First-principles data

Formula  Space group  Case  Functional  Result  expt.
tetragonal Al₃ZnCuSb₄  P4̄2m  -  hybrid DFT (HSE06)  theoretical E_gap 0.0 eV  -
tetragonal AuNa₂  I4/mcm  -  phonons alone in r2SCAN, at 300 K  electron MFP at room temperature from r²SCAN 31.4 nm  -
tetragonal Zn₃SrO₄  I4̄2m  -  hybrid DFT (HSE06)  cell volume per atom 14 Å3/atom  -
β-BiI  -  -  r2SCAN+rVV10  electron band mass 0.22 m0  electron mass = 0.15 m_e (2.6e+18 carriers per cm³, in the basal plane, Shubnikov-de Haas cyclotron mass)
tetragonal PtSrSb  I4₁md  -  phonons alone in r2SCAN, at 300 K  electron MFP at room temperature from r²SCAN 6.5 nm  -
orthorhombic Cu₆P₂S  Immm  -  PBEsol, Reuss's bound at 300 K  bulk modulus in the Reuss approximation at room temperature calculated with the PBEsol functional 114.4 GPa  -
monoclinic Pt₂PdTa  P2₁/m  -  DFT (r2SCAN)  mass per unit volume 18.25 g/cm3; formation energy with respect to competing phases -39 meV per atom; crystal binding energy relative to isolated atoms 6.55 eV per atom; N(E_F) 0.30 per eV per atom  -
cubic PbBa₃Cl₈  Pm3̄m  -  r2SCAN+rVV10  mass per unit volume 4.01 g/cm3; formation energy with respect to competing phases 26 meV per atom; crystal binding energy relative to isolated atoms 4.30 eV per atom  -
cubic BiPdMg  F4̄3m  -  DFT-PBEsol  electrical resistivity at 300 K 10 uOhm cm  -
LiCaSb2  P4/nmm  -  r2SCAN+rVV10  cell volume per atom 25 Å3/atom  -
rhombohedral SnCaNa₅Sb  R3m  -  r2SCAN+rVV10  formation energy with respect to competing phases 11 meV per atom  -
LaAlBr  P-3m1  -  r2SCAN+rVV10  cell volume per atom 30 Å3/atom  -
tetragonal Pt₃SrB  P4mm  -  DFT (r2SCAN)  formation energy -0.7 eV per atom  -
cubic BeNi  Pm3̄m  wavelength: 555, thickness: 10  DFT-PBEsol  lowest plasma energy ħω_p over all polarisations 6.57 eV; ratio of the second-largest to the largest principal plasma energy 1; reflectance at 555 nm 59 %; −ε_1/ε_2 at 555 nm 0.43; CIELAB L* 81; a* value 0.00  -
hexagonal Pt₂SbTe₂  P6₃/mmc  -  r2SCAN+rVV10  formation energy -0.4 eV per atom  -
LiIr3CuZn  P-6  -  DFT-PBEsol  line resistivity at 8 nm linewidth and 300 K (square cross-section) 23.2 uOhm cm  -